Simulation summary

When Na2AgSbCl8 (P2/m) is calculated with DFT (r2SCAN), the r2SCAN band gap before spin-orbit correction is 0.10 eV.
We ran DFT (r2SCAN) on Ba3In2Te6 (C2/c) and found that its r2SCAN band gap before spin-orbit correction is 1.72 eV.
We ran DFT (r2SCAN) on rhombohedral NbCs₃OS₃ (R3m, no. 160) and found that its r2SCAN band gap before spin-orbit correction is 3.14 eV.
When triclinic (C₆H₆O₂)(C₁₀H₂N₄) (P1̄, no. 2) is calculated with DFT (r2SCAN), the r2SCAN band gap before spin-orbit correction is 0.88 eV.
We ran DFT (r2SCAN) on rhombohedral Na₃RhN₆O₁₂ (R3̄m, no. 166) and found that its r2SCAN band gap before spin-orbit correction is 3.01 eV.
When orthorhombic CuLa₂SbS₅ (Cmc2₁, no. 36) is calculated with DFT (r2SCAN), the r2SCAN band gap before spin-orbit correction is 0.77 eV. Experimentally, CuLa2SbS5 (Ima2) has a band gap of 2.06 eV.
When rhombohedral GaTl₂CsF₆ (R3̄m, no. 166) is calculated with DFT (r2SCAN), the r2SCAN band gap before spin-orbit correction is 5.07 eV.
When orthorhombic GaScSr₂O₅ (Ima2, no. 46) is calculated with DFT (r2SCAN), the r2SCAN band gap before spin-orbit correction is 3.44 eV.